Formula  Symmetry  System  Functional  Volume [Å³ per atom]  experiment
trigonal Sr₂SI₂  No. 164  -  HSE06+D3  37.7  -
Mg2Cd3SeTe4  R3m  -  PBEsol  32.5  -
hexagonal BaHSI  No. 186  -  LDA  30.8  -
Al3InS6  Cm  -  PBEsol  25.1  -
TaNb2VC4  P3m1  -  HSE06  12.1  -
tetragonal Zr₂N  No. 136  -  r2SCAN  16.1  -
Zr2Ga  P63/mmc  -  MACE-MPA-0 (machine-learned potential)  20.0  Zr2Ga (I4/mcm): volume = 20.39 Å³/atom (diffraction)
cubic MnCrNb₂  No. 225  uniaxial [001] strain of -1%  PET-OMat-S (machine-learned potential)  14.6  -
orthorhombic PbAg₂Te₃  No. 44  -  PET-OMat-S (machine-learned potential)  35.5  -
HfZrNi4Al2  P-6m2  -  SG4  14.2  -
HgZn3S4  Cm  at 2 GPa  PBEsol  20.1  -
tetragonal InScBi₂O  No. 123  -  OFR2  23.0  -
Hf2TiN2  C2/m  -  vdW-DF2  13.8  -
rhombohedral Ga₅InSb₆  No. 146  (0001) biaxial strain, ε = +2%  HSE06  30.8  -
tetragonal CuTi₂Ge  No. 123  (001) biaxial strain, ε = -1%  PET-OMat-S (machine-learned potential)  14.8  -
rhombohedral AgAl₄LaS₈  No. 160  -  PET-OMat-S (machine-learned potential)  20.7  -